Formula & Space group & Case & Functional & Remark & Result & observed \\
\hline
Ba(OH)₂·H₂O & Pmc2₁, orthorhombic & - & the Bethe-Salpeter equation (on r²SCAN's bands) & - & BSE binding energy of the lowest singlet exciton 0.869 eV; energy offset ΔE of the lowest optically bright exciton from the lowest singlet state 0.000 meV; E(first non-dark singlet) − E(S_1) 0.000 meV; first bright exciton's total oscillator strength 0.19 per nm³; f_osc (first bright exciton, optimal polarization) 0.6 per nm³; singlet–triplet exchange splitting of the lowest exciton 158.3 meV & - \\
α-Zr₂N₂S & - & - & HSE06 hybrid DFT & - & computed energy gap 1.43 eV & Zr2N2S (P63/mmc): optical gap 2.9 eV (film, nanostructure, 99 nm, ellipsometry) \\
LuAc₂Mg & Fm3̄m, cubic & (110)-oriented surface & r2SCAN meta-GGA & - & surface energy γ 0.77 J m⁻² & - \\
TlTaF₆ & R3̄, rhombohedral & - & an optimally tuned hybrid (PBE-based) & - & tuned fraction of short-range exact exchange 59.1 %; Wannier spread Ω of the orbital used for tuning 5.57 Å² & - \\
V2CN & R-3m & (10-14) surface & r²SCAN+rVV10 & - & surface energy γ 1.60 J m⁻² & - \\
CuI–CuBr alloy (20% CuBr) doped with Li to 10^16.5 cm⁻³ and grown at 240 °C at anion share 0.81 & - & - & HSE (33% exact exchange) with PBEsol spin-orbit shift & - & acceptor transition level relative to the VBM 0.167 eV & - \\
GaSe–GaS alloy (30% GaS) doped with Cd to 10^16.55 cm⁻³ and grown at 900 °C at anion share 1 & - & - & our DFT code (r²SCAN) & - & log₁₀ of the hole density in cm⁻³ 16.10; log10 of the compensating charge density in cm⁻³ 14.3; decimal logarithm of the solubility in atoms per cubic centimetre 17.79; chemical-potential supersaturation -0.333 eV & - \\
t-ZrO₂ & - & - & r2SCAN meta-GGA & - & ΔE_f -3.71 eV atom⁻¹ & ZrO2 (baddeleyite, P21/c): formation enthalpy -3.732 eV/atom \\
GaSb, doped with 10^20.18 cm⁻³ Zn, grown at 700 °C with anion share 0.6 & - & - & HSE (33% exact exchange) defect energies in mass action & - & log₁₀ of the hole density in cm⁻³ 20.18; chemical-potential supersaturation -0.246 eV & - \\
Os(0001) surface under +1.5% strain at 25 °C and 100 Pa & - & - & our DFT code (PBE) & counted from water less hydrogen & ΔE_O -0.17 eV & - \\
4H polytype of SiC containing 10^16.5 Al dopant atoms/cm³ after growth at 2200 °C with anion share 1 & - & - & VASP (PBEsol) & - & log₁₀ of the hole density in cm⁻³ 16.34; acceptor transition level relative to the VBM 0.160 eV; decimal logarithm of the solubility in atoms per cubic centimetre 20.70; chemical-potential supersaturation -2.57 eV & - \\
WS₂–MoS₂ alloy (20% MoS₂) doped with Nb to 10^20.6 cm⁻³ and grown at 700 °C at anion share 1 & - & - & our DFT code (r²SCAN) & an upper limit & log10 of the compensating charge density in cm⁻³ 12 & - \\
wolframite-type ScNbO4 & P2/c & - & r2SCAN meta-GGA & - & crystal density 4.80 g cm⁻³; energy above the lowest-energy combination of other phases -54 meV per atom; cohesive energy (E_coh) 7.00 eV atom⁻¹ & - \\
BaSrPtBi & F-43m & - & r2SCAN meta-GGA & - & crystal density 8.19 g cm⁻³; cohesive energy (E_coh) 3.68 eV atom⁻¹; N(E_F) 0.84 per eV per atom & - \\
InSnF7 & P21 & - & r²SCAN+rVV10, averaged at 300 K & - & mean hole effective mass m_h* 21.41 m_e & - \\
K₅AlS₄ & I222, orthorhombic & - & r2SCAN meta-GGA & - & ΔE_f -1.41 eV atom⁻¹ & - \\
WSe2: monolayer WSe2 with 3 Si added and 2 Se removed, structure 3ff135 & - & - & our DFT code (PBEsol) & - & energy relative to the starting structure -2.08 eV & - \\
PbMgZn3Cl12 & P312 & - & rev-vdW-DF2 & - & cell volume per atom 23.4 Å^3/atom & - \\
AlSbO₄ & I4₁md, tetragonal & - & r2SCAN meta-GGA & - & B_0 222 GPa & - \\
Pr₂FeCoSi₆ & P4mm, tetragonal & (201)-oriented surface, no spin & r2SCAN meta-GGA & - & surface energy γ 1.52 J m⁻² & - \\
CsCl-type ThSb & - & - & r2SCAN meta-GGA & - & cell volume per atom 29.1 Å^3/atom & ThSb (Fm-3m): volume 31.52 Å³/atom (diffraction) \\
NaCaPtSn & F4̄3m, cubic & - & r2SCAN meta-GGA & - & crystal density 7.53 g cm⁻³; energy above the lowest-energy combination of other phases 151 meV per atom; cohesive energy (E_coh) 3.63 eV atom⁻¹; N(E_F) 0.52 per eV per atom & - \\
C11b Ti₂Pd & - & (110)-oriented surface & r2SCAN meta-GGA & - & electron work function 4.08 eV & - \\
Cu₃FeSe₄ & P4̄3m, cubic & (111)-oriented surface & RPBE & - & hydrogen adsorption energy calculated with the RPBE functional 0.09 eV; sulfur adsorption energy calculated with the RPBE functional 0.28 eV; RPBE adsorption energy difference E_ads(H) − E_ads(S) -0.19 eV & - \\
Tl₂O₂(CO₃) & Cmcm, orthorhombic & (001)-oriented surface & r²SCAN+rVV10 & - & surface energy γ 0.94 J m⁻² & - \\
LaNdThAl₆ & P6̄m2, hexagonal & - & r2SCAN meta-GGA & - & crystal density 5.14 g cm⁻³; energy above the lowest-energy combination of other phases 25 meV per atom; N(E_F) 0.43 per eV per atom & - \\
VNiPt6 & Pm & - & r2SCAN meta-GGA & - & cell volume per atom 14.6 Å^3/atom & - \\
CsCl-type RhIn & - & (110)-oriented surface & r2SCAN meta-GGA & - & surface energy γ 1.18 J m⁻² & - \\
dimer-reconstructed surface with NC–Si–Si(NH)–CH₃ units & - & - & DFT (PBE) & - & strain plus steric repulsion energy 1.12 eV per dimer; IE 5.60 eV & - \\
MgW₂S₇ & C2, monoclinic & (001)-oriented surface & r²SCAN+rVV10 & - & surface energy γ 0.09 J m⁻² & - \\
Li₂Pt & P6/mmm, hexagonal & - & DFT (PBE) & - & cell volume per atom 13.6 Å^3/atom & volume 13.46 Å³/atom (diffraction) \\
Si: silicon with 2 C and 1 O added, and 2 Si removed, structure 5504a5 & - & - & r2SCAN meta-GGA & - & energy relative to the starting structure -0.62 eV & - \\